Simulation summary

r²SCAN predicts that rhombohedral TiLuN2 (R-3m) has a net magnetization of 0.00 μB/atom. r2SCAN+rVV10 gives AgScS2 (R3m) a static dielectric constant κ of 17.4. r²SCAN gives Li2BaCd2Ge2 (R-3m) a mean atomic volume of 22.9 Å³/atom. GGA-PBEsol gives orthorhombic dichromium boride a heat of formation of -0.42 eV per atom. r2SCAN+rVV10 gives CaBe2P2 (P-3m1) a calculated electronic band gap of 0.97 eV. r2SCAN+rVV10 gives Tl2CdGeTe4 (I-42m) an effective hole mass mh* along the direction of largest mass of 1.92 m0, a vertical energy spacing from the valence band edge to the next band below of 0.57 eV, a smallest vertical gap to the next band up among states near the conduction band edge of 0.86 eV, a minimum energy spacing between the highest and second-highest valence bands near the band edge of 0.51 eV and a complexity factor Nv*K* for holes of 1.5. r²SCAN gives rhombohedral ZnFe3N (R-3m) a mean atomic volume of 11.1 Å³/atom. RPBE against the same mixture predicts that trigonal Y5CaAs4 (P-3m1) (compare: mixture) has a RPBE energy relative to the mixture of competing phases of 39 meV atom⁻¹. Boltzmann equation in PET-MAD, on a structure that the potential relaxed and DFT didn't gives ThSn2O6 (P-31m) (temperature: 300) a Tr(κL)/3 at room temperature (BTE, ML interatomic potential) of 8.42 W/mK, a κph at room temperature along the most thermally conductive direction, from the BTE using a machine learning potential (MLP) of 8.81 W/mK, a smallest principal value of the MLIP-based BTE lattice thermal conductivity tensor at room temperature of 7.64 W/mK, a ratio of largest to smallest principal lattice thermal conductivity at room temperature from the phonon Boltzmann equation with a machine-learnt potential of 1.15, an isotopically pure mean κL at room temperature (MLIP, BTE) of 8.48 W/mK and an avg. phonon linewidth/frequency (300 K, BTE, ML potential) of 1.4 %. r²SCAN gives tetragonal ThAsTe (P4/nmm) a net magnetization of 0.00 μB/atom. r2SCAN+rVV10 gives AgBiO3 (R-3) a mean atomic volume of 14.4 Å³/atom. Experimentally, it has a volume of 14.81 Å³/atom (diffraction). GGA-PBEsol gives trigonal zirconium sulfate (Zr(SO4)2) (P-3m1) a net magnetization of 0.00 μB/atom.